First-principles data

Within PBEsol, hexagonal ZrCuIn (P6_3mc, no. 186) is found to have a DOS within ~0.2 eV of EF of 0.321 states/eV per atom, a G_VRH of 64.83 GPa, a modulus of elasticity (Hill average) of 163.4 GPa, a C11 of 205.6 GPa, a C12 of 92.80 GPa and a C13 of 70.72 GPa. Within AM05+SOC, trigonal Hf2ZrS3Te3 (P3m1, no. 156) is found to have a theoretical band gap of 0.0 eV. Within PET-OMAD-S (machine-learned potential), Cd2Zn3S2Se3 (R3m) (+2% biaxial strain in the (11-20) plane) (remark: without LO-TO splitting) is found to have an ω_max(Γ) of 309 1/cm. Within HSE06, trigonal In2Ga2Sb3As (P3m1, no. 156) (+1.5% equibiaxial strain in (0001)) is found to have a theoretical band gap of 0.0 eV. Co2Al2Ge (P-3m1) was studied in PBEsol, where its intrinsic resistivity at 300 K equals 11 uOhm cm. Within SOGGA, tetragonal Rb2SCl4IBr (I4mm, no. 107) is found to have a relative permittivity εr (electronic contribution, averaged over directions) of 4.449 and a direction-averaged n(0) of 2.109. GaAlN2 (Cm) was studied in evGW@r²SCAN, where its theoretical band gap equals 5.0 eV. Within HSE06, trigonal AgCaScF6 (P3, no. 143) is found to have a bulk modulus B0 of 96 GPa. Within r²SCAN+D4, tetragonal Cd3Se2Te (I-4m2, no. 119) is found to have a cell volume per atom of 31 A^3/atom. Within HSE06, RbCuSe (P-6m2) is found to have a theoretical direct band gap of 1.300 eV. Within LDA, monoclinic Mg3Zn3S2Se4 (Cm, no. 8) (under uniaxial strain of +2% in the [010] direction) is found to have a theoretical direct band gap of 1.721 eV. rhombohedral Ga4AlN2As3 (R3m, no. 160) (biaxially strained by +1% in the (0001) plane, cell otherwise fixed) was studied in PBEsol, where its DOS within ~0.2 eV of EF equals 0.117 states/eV per atom, its energy difference ΔE with respect to the unstrained lattice equals 2.142 meV per atom and its half-trace of the in-plane stress tensor (compression negative) equals 1.875 GPa. Sr2ZnO2Cl2 (I4/mmm) was studied in BLYP, where its theoretical band gap equals 1.7 eV. In the lab, it shows a band gap of 3.66 eV (powder, 295 K, diffuse reflectance). AgZn2AlS4 (I-42m) (on the lattice of NaZn2AlS4) was studied in r²SCAN, where its static dielectric constant equals 9. monoclinic Sc2InAlN4 (P2/m, no. 10) (under uniaxial strain of +1.2% in the [100] direction) was studied in r²SCAN, where its length of lattice vector a equals 5.447 angstrom, its unit cell dimension b equals 3.157 angstrom, its c-axis lattice parameter equals 5.495 angstrom, its D_calc equals 5.383 g/cm^3, its nearest-neighbor distance averaged over all atoms equals 2.197 angstrom and its shortest In nearest-neighbour distance equals 2.256 angstrom. Within r²SCAN, rhombohedral Ge3Si11 (R3m, no. 160) is found to have a formation energy per atom of 0.0 eV atom⁻¹.